DFT results

According to PET-MAD-S 1.6+D3(BJ) (machine-learned potential), rock-salt AgCl [Fm-3m] has a volume of 20.9 Å³ per atom. Experiment gives it a volume of 21.33 Å³/atom (diffraction).

At the MACE-MPA-0 (machine-learned potential) level, L12 Pt$_{3}$Cu [Pm$\bar{3}$m] shows a volume of 14.7 Å³ per atom.

According to PBEsol, GaScAl2O6 [R3] has a volume of 9.5 Å³ per atom.

At the PBEsol level, orthorhombic NbLuO$_{4}$ [Cmmm] shows a volume of 12.7 Å³ per atom.

According to PBE+D3(BJ), hexagonal BaNaP [P$\bar{6}$2m] has a volume of 27.6 Å³ per atom. In experiments on BaNaP (P-62m), the volume is 28.37 Å³/atom (diffraction).

At the PET-OMat-S (machine-learned potential) level, rhombohedral Sn$_{3}$SiGe$_{3}$C [R3m] shows a volume of 23.9 Å³ per atom.

According to PBEsol, hexagonal ordered Ta$_{0.5}$Nb$_{0.5}$N [P$\bar{6}$m2] has a volume of 10.4 Å³ per atom.

At the PBE level, triclinic GeCSi$_{8}$ [P1] shows a volume of 18.3 Å³ per atom.

According to PET-OMAD-S (machine-learned potential), monoclinic Cu$_{3}$KS$_{2}$ [C2/m] has a volume of 17.2 Å³ per atom. In experiments on it, the volume is 18.23 Å³/atom (diffraction).

According to PET-OMat-S (machine-learned potential), orthorhombic NbTaAsP [Imm2] has a volume of 16.9 Å³ per atom.

According to MACE-MPA-0 (machine-learned potential), rhombohedral InBP$_{2}$ [R3m] has a volume of 18.3 Å³ per atom.

At the PET-OMat-S (machine-learned potential) level, trigonal SnSi$_{2}$Ge$_{3}$ [P3m1] shows a volume of 24.4 Å³ per atom.